First-principles data

## tetragonal sodium metatantalate (P4/mbm, tetragonal)
r2SCAN with the gap of HSE06, with independent particles results
highest principal long-wave refractive index: 2.06
energy of the single oscillator that stands for its dispersion: 7.9 eV

## BaMg2Sn2 (P4/nmm)
r2SCAN, for the best-conducting or the mean polarisation results
remark: above a zero of ε1 at 0.98 eV that is too damped to count
energy of the lowest plasmon for the best-conducting or the mean polarisation: 11.17 eV

## cubic Laves phase YPt2
DFT-r2SCAN results
bulk modulus: 179 GPa

## orthorhombic Na2PtS2 (Cmc21, orthorhombic)
r2SCAN+rVV10 results
lattice thermal conductivity along a at 300 K by the Boltzmann equation in r2SCAN: 7.16 W/(m K)
lattice thermal conductivity along b at 300 K by the Boltzmann equation in r2SCAN: 1.34 W/(m K)
lattice thermal conductivity along c at 300 K by the Boltzmann equation in r2SCAN: 1.21 W/(m K)
free path beyond which half of the heat is carried at 300 K by the Boltzmann equation in r2SCAN: 14.3 nm
mean lattice thermal conductivity with one isotope of each element at 300 K by the Boltzmann equation in r2SCAN: 3.24 W/(m K)
share of the heat-carrying phonons' scattering that is by four-phonon collisions at 300 K by the Boltzmann equation in r2SCAN: 13.0 %

## (211)-oriented tetragonal Nb8Os surface (I4/mmm, tetragonal)
DFT-r2SCAN results
surface energy: 2.65 J/m²

## Nd3As2Se (Immm)
DFT-r2SCAN results
density: 6.73 g/cm³
energy above competing phases: -6 meV/atom
states at Fermi level: 0.27 per eV per atom

## hexagonal Ta5Ge3B (P63/mcm, hexagonal)
r2SCAN+rVV10 results
magnetic moment: 0.00 μB per atom

## rocksalt calcium monosulfide (Fm-3m, cubic)
GW (G0W0 from r2SCAN) results
theoretical band gap: 4.42 eV
experimental value: band gap 4.43 eV

## orthorhombic pentamagnesium digallide (Ibam, orthorhombic)
DFT-r2SCAN results
density: 3.09 g/cm³
energy above competing phases: -11 meV/atom
cohesive energy: 2.18 eV/atom
states at Fermi level: 0.34 per eV per atom

## Sc4IrIn3 (Im-3m)
DFT-r2SCAN results
magnetic moment: 0.00 μB per atom

## monoclinic AlICl2 (C2/m, monoclinic)
r2SCAN+rVV10 results
formation energy: -1.42 eV per atom

## cubic V3Zn (Pm-3n, cubic)
DFT-PBEsol results
bulk modulus: 182 GPa

## Li2CdSnS4 (Pmn21)
DFT-r2SCAN results
bulk modulus: 39 GPa

## orthorhombic BaCaSn (Pnma, orthorhombic)
DFT-HSE06 results
theoretical band gap: 0.61 eV

## tetragonal Ga2SiS (I-42d, tetragonal)
DFT-r2SCAN results
lattice thermal conductivity along a at 300 K by the Boltzmann equation in r2SCAN: 12.95 W/(m K)
lattice thermal conductivity along b at 300 K by the Boltzmann equation in r2SCAN: 12.95 W/(m K)
lattice thermal conductivity along c at 300 K by the Boltzmann equation in r2SCAN: 13.41 W/(m K)
free path beyond which half of the heat is carried at 300 K by the Boltzmann equation in r2SCAN: 180.1 nm
mean lattice thermal conductivity with one isotope of each element at 300 K by the Boltzmann equation in r2SCAN: 13.29 W/(m K)
share of the heat-carrying phonons' scattering that is by four-phonon collisions at 300 K by the Boltzmann equation in r2SCAN: 8.8 %

## rock-salt PbTe (Fm-3m)
DFT-r2SCAN results
electron-phonon coupling λ with 0.05 holes per atom in r2SCAN: 0.347
logarithmic mean energy of the phonons that couple with 0.05 holes per atom in r2SCAN: 6.8 meV
superconducting temperature by anisotropic theory with 0.05 holes per atom in r2SCAN: 0.2 K
superconducting temperature with 0.05 holes per atom in r2SCAN: 0.1 K
experimental value: PbTe (Fm-3m): superconducting temperature 1.4 K (Tl-doped, maximum, p-type)

## ilmenite-type NaNbO3 (R-3)
DD-r2SCANH with spin-orbit coupling results
theoretical band gap: 6.90 eV
experimental value: NaNbO3 (Pbcm): band gap 3.4 eV (approximate typical value)

## orthorhombic Sr2CaP2 (Cmc21, orthorhombic)
r2SCAN+rVV10 results
lattice thermal conductivity along a at 300 K by the Boltzmann equation in r2SCAN: 2.34 W/(m K)
lattice thermal conductivity along b at 300 K by the Boltzmann equation in r2SCAN: 1.74 W/(m K)
lattice thermal conductivity along c at 300 K by the Boltzmann equation in r2SCAN: 1.79 W/(m K)
free path beyond which half of the heat is carried at 300 K by the Boltzmann equation in r2SCAN: 40.5 nm
mean lattice thermal conductivity with one isotope of each element at 300 K by the Boltzmann equation in r2SCAN: 1.96 W/(m K)
share of the heat-carrying phonons' scattering that is by four-phonon collisions at 300 K by the Boltzmann equation in r2SCAN: 5.0 %

## antiperovskite Ca3SnO (Pm-3m)
DFT-r2SCAN results
shear modulus: 52 GPa
Young's modulus: 121 GPa

## (10-14)-oriented trigonal VFe3Si2 surface (P-3m1, trigonal)
DFT-r2SCAN results
surface energy: 2.12 J/m²

## Ni2MnTi3(PO4)6 (R3)
Boltzmann equation in r2SCAN+U results
share of the lattice thermal conductivity that is tunnelling between modes at 300 K by the Boltzmann equation in r2SCAN+U: 28.55 %
mean width of the phonons, as a share of their frequency, at 300 K by the Boltzmann equation in r2SCAN+U: 2.75 %

## LaGaOSe2 (Pca21)
DFT-r2SCAN results
lattice thermal conductivity in its best direction at 300 K by the Boltzmann equation in r2SCAN: 5.25 W/(m K)

## monoclinic Lu2NiMnO6 (P21/c, monoclinic)
r2SCAN+U, with HSE06's ε∞ results
highest vibration at Γ, with the longitudinal shift: 695 cm⁻¹
largest principal refractive index: 2.33

## orthorhombic Tl3TaO4 (Imm2, orthorhombic)
DFT-r2SCAN results
electronic permittivity: 4.59
lowest optical vibration at Γ: 24 cm⁻¹
highest vibration at Γ, with the longitudinal shift: 848 cm⁻¹

## triclinic FeSi4P4 (P1, triclinic)
Boltzmann equation in the hybrid HSE06 results
share of the lattice thermal conductivity that is tunnelling between modes at 300 K by the Boltzmann equation in HSE06: 0.17 %
ratio of the best direction's lattice thermal conductivity to the worst's at 300 K by the Boltzmann equation in HSE06: 1.21
lattice thermal conductivity in its worst direction at 300 K by the Boltzmann equation in HSE06: 44.36 W/(m K)
mean width of the phonons, as a share of their frequency, at 300 K by the Boltzmann equation in HSE06: 0.25 %
mean lattice thermal conductivity in HSE06 at 300 K: 48.4 W/(m K)

## trigonal InGeTe3 (P-31m, trigonal)
vdW-DF-cx results
density: 6.11 g/cm³
energy above competing phases: 6 meV/atom

## Sr3Pd2As3 (Cmcm), (041) surface
DFT-r2SCAN results
work function: 2.76 eV

## triclinic Li8Fe4O11 (P1, triclinic)
HSE06, on the structure from r2SCAN+U+rVV10, of the electrons alone, at long wavelengths results
birefringence: 0.332
refractive index: 2.130

## RbZnSn3 (Cmcm)
r2SCAN+rVV10 results
formation energy: -0.17 eV per atom

## tetragonal WNi6Al (P4/mmm, tetragonal)
DFT-r2SCAN results
share of the positive part of the expansion at 300 K that modes with a negative Grüneisen parameter cancel, by r2SCAN: 0.00 %
mean linear thermal expansion at 300 K in the full quasi-harmonic approximation by r2SCAN: 9.9 10⁻⁶/K

## Cs2AgBiCl6 double perovskite (Fm-3m)
r2SCAN+rVV10 results
volume: 30.8 Å³ per atom
experimental value: volume 31.43 Å³/atom (293 K, diffraction)

## monoclinic Ba2Mn(OH)6 (P21/c, monoclinic)
HSE06, on the structure from r2SCAN+U results
electronic permittivity: 2.94